Simulation summary

Within DFT-r2SCAN, Tl$_{2}$KAsO$_{4}$ in I$\bar{4}$2m (remark: without LO-TO splitting) is found to have a highest zone-center phonon of 783 cm-1.

GaInN$_{2}$ in P$\bar{4}$m2 ((001) in-plane biaxial strain of +0.5%) was studied in DFT (LDA) (remark: without LO-TO splitting), where its highest zone-center phonon equals 621 cm-1.

Within DFT-PBEsol, Ge3Sb4 in P31c (remark: without LO-TO splitting) is found to have a highest zone-center phonon of 208 cm-1.

GaTaSi in P3$_{2}$12 was studied in PET-OMat-S (machine-learned potential) (remark: without LO-TO splitting), where its highest zone-center phonon equals 336 cm-1.

Pb2AlTaO6 in Fm-3m (on the lattice of Ba2AlTaO6) was studied in DFT-PBEsol (remark: without LO-TO splitting), where its highest zone-center phonon equals 769 cm-1.

Within SevenNet-l3i5 (machine-learned potential), rock-salt HfC in Fm$\bar{3}$m (uniaxial [001] strain of +0.5%) (remark: without LO-TO splitting) is found to have a highest zone-center phonon of 316 cm-1.

Within EAM (force field), Ni$_{4}$TaTi in F$\bar{4}$3m (remark: without LO-TO splitting) is found to have a highest zone-center phonon of 415 cm-1.

InScN$_{2}$ in R$\bar{3}$m (at 4 GPa) was studied in DFT-PBEsol (remark: without LO-TO splitting), where its highest zone-center phonon equals 596 cm-1.

Within DFT (LDA), rutile (TiO$_{2}$) (remark: without LO-TO splitting) is found to have a highest zone-center phonon of 816 cm-1. As measured, it has a highest zone-centre phonon of 826 cm⁻¹ (rutile, single crystal, B2g mode).

Within rigid-ion Morse (force field), rutile-type ZrO2 in P42/mnm (+3.6% biaxial strain in the (001) plane) (remark: without LO-TO splitting) is found to have a highest zone-center phonon of 837 cm-1. When unstrained ZrO2 (monoclinic, P21/c) is measured, the highest zone-centre phonon is 757 cm⁻¹ (highest Raman-active mode, Raman spectroscopy).

CdBa$_{3}$F$_{8}$ in Pm$\bar{3}$m was studied in DFT-PBE (remark: without LO-TO splitting), where its highest zone-center phonon equals 326 cm-1.

Within DFT-PBE, SnPb$_{2}$Se$_{3}$ in P$\bar{3}$m1 (remark: without LO-TO splitting) is found to have a highest zone-center phonon of 147 cm-1.

Within SCC-DFTB (tight binding), 4H hexagonal Ag (+1.5% [1$\bar{1}$00] uniaxial strain, lateral dimensions fixed) (remark: without LO-TO splitting) is found to have a highest zone-center phonon of 104 cm-1.

Within DFT-PBEsol, GaInPAs in P3m1 ((11$\bar{2}$0) in-plane biaxial strain of +1%) (remark: without LO-TO splitting) is found to have a highest zone-center phonon of 330 cm-1.

Within DFT-PBE, RbHgBr3 in Pm-3m (remark: without LO-TO splitting) is found to have a highest zone-center phonon of 134 cm-1.

Within GFN1-xTB (tight binding), BN in Fmm2 (uniaxial [100] strain of +1.2%) (remark: without LO-TO splitting) is found to have a highest zone-center phonon of 1239 cm-1. In the lab, unstrained BN (hexagonal, P63/mmc) shows a highest zone-centre phonon of 1370 cm⁻¹ (Lorentz oscillator parameters from literature infrared data).